First-principles data

CrRh5 [P4/mmm] / DFT-r2SCAN / density of states within about 0.2 eV of the Fermi level 1.088 states/eV per atom
MgTiRh$_{4}$Zn$_{2}$ [P4/mmm], shear strain of +2.4% between the [100] and [001] directions / DFT (LDA) / density of states within about 0.2 eV of the Fermi level 0.383 states/eV per atom
TiPdNi$_{2}$Ge$_{2}$ [P4mm] / MN15-L / density of states within about 0.2 eV of the Fermi level 0.658 states/eV per atom / spin polarisation near the Fermi level -22.90 % / largest spin moment on one atom 0.549 μB
MgSnSe$_{2}$ [P4/mmm], constrained to the MgPbSe$_{2}$ lattice / LDA (VWN) / density of states within about 0.2 eV of the Fermi level 0.091 states/eV per atom
Mn$_{3}$Ga [P6$_{3}$/mmc], P = 4 GPa / DFT-PBEsol (remark: not the ground state) / density of states within about 0.2 eV of the Fermi level 1.486 states/eV per atom / spin polarisation near the Fermi level 60.18 % / largest spin moment on one atom 1.002 μB / magnetocrystalline anisotropy (positive for an easy axis) -0.159 meV/atom / magnetocrystalline anisotropy per volume (positive for an easy axis) -2.288 MJ/m³ / orbital moment of the most magnetic element 0.002 μB; vs experiment: Mn3Ga (D0_22, I4/mmm) at ambient pressure: magnetic anisotropy constant 1 MJ/m³ (298 K); Mn3Ga (I4/mmm) at ambient pressure: ordered moment 2 μB (powder, for Mn, neutron diffraction)
TiTaFeCo [F-43m] / r2SCAN+SOC / density of states within about 0.2 eV of the Fermi level 0.617 states/eV per atom / largest spin moment on one atom 1.346 μB / largest orbital moment on one atom, in size 0.055 μB
MoAs$_{2}$ [C2/m], biaxial ε$_{∥}$ = +1%, (010) plane / DFT-PBEsol / density of states within about 0.2 eV of the Fermi level 0.363 states/eV per atom / energy relative to the unstrained cell 3.545 meV/atom / mean in-plane stress, positive in tension 3.400 GPa
CaTiIrAl [P4/nmm], biaxial ε$_{∥}$ = -0.5%, (110) plane / DFT-HSE06 (remark: doubtful: the average over energy may be far from the value at the Fermi level itself, and can even change the other way) / density of states within about 0.2 eV of the Fermi level 0.077 states/eV per atom
Al [Im-3m] / OFR2 / density of states within about 0.2 eV of the Fermi level 0.411 states/eV per atom / mean Fermi velocity 15.97 10⁵ m/s
1T-PtSe$_{2}$, shear strain of +1.8% between the [1-100] and [11-20] directions / vdW-DF2 / density of states within about 0.2 eV of the Fermi level 0.086 states/eV per atom / energy relative to the unstrained cell 1.034 meV/atom / shear stress 0.703 GPa
ZnHf4In5 [P4/mmm] / DFT-r2SCAN / density of states within about 0.2 eV of the Fermi level 0.479 states/eV per atom
MnNbZn$_{4}$ [F-43m] / SCAN / density of states within about 0.2 eV of the Fermi level 0.395 states/eV per atom / spin polarisation near the Fermi level 30.04 % / largest spin moment on one atom 3.581 μB
PdPt [Amm2], constrained to the NiPt lattice / DFT-r2SCAN / density of states within about 0.2 eV of the Fermi level 1.676 states/eV per atom
AgAuNiSn [P3m1], P = 5 GPa / r2SCAN-L / density of states within about 0.2 eV of the Fermi level 0.399 states/eV per atom
Ni$_{3}$AgInBi [P-6m2] / HISS+SOC / density of states within about 0.2 eV of the Fermi level 0.308 states/eV per atom
PdCo$_{2}$PtSn$_{2}$ [P3m1], constrained to the PdCo$_{2}$PtGe$_{2}$ lattice / HSE12s / density of states within about 0.2 eV of the Fermi level 0.529 states/eV per atom